According to DFT (PBE), CsCu3S2 [P-3m1] (-1.5% uniaxial strain along [1-100]) has a static εr of 7.0.
At the DFT (PBE) level, zincblende gallium nitride (+0.75% uniaxial strain along [001]) shows a static εr of 11.1. When unstrained GaN (zincblende, F-43m) is measured, the static permittivity is 9.4 (300 K).
According to DFT (PBEsol), InGa3Al2P6 [P-4m2] has a static εr of 12.3.
At the DFT (PBEsol) level, scheelite-type zirconium silicate (+1% biaxial strain in the (100) plane) shows a static εr of 15.9. In experiments on unstrained ZrSiO4 (phase not stated), the static permittivity is 12.6 (at 1 MHz).
According to DFT (PBEsol), ordered Si0.25Ge0.75C [P-43m, #215] (-1% uniaxial strain along [001]) has a static εr of 10.9.
According to DFT-LDA, cubic STO (remark: doubtful) has a static εr of 617.6. Experiment gives it a static permittivity of 300 (cubic).
At the DFT (r2SCAN) level, α-gallium(III) oxide [R-3c, #167] (-1.2% biaxial strain in the (0001) plane) shows a static εr of 13.4. Measurements on Ga2O3 (alpha, corundum, R-3c) find a static permittivity of 18.01 (film, along c, 300 K, infrared ellipsometry with LST relation).
According to DFT-LDA, tetragonal hafnia (at 8 GPa) has a static εr of 35.4. In experiments on HfO2 (phase not stated) at ambient pressure, the static permittivity is 25 (298 K).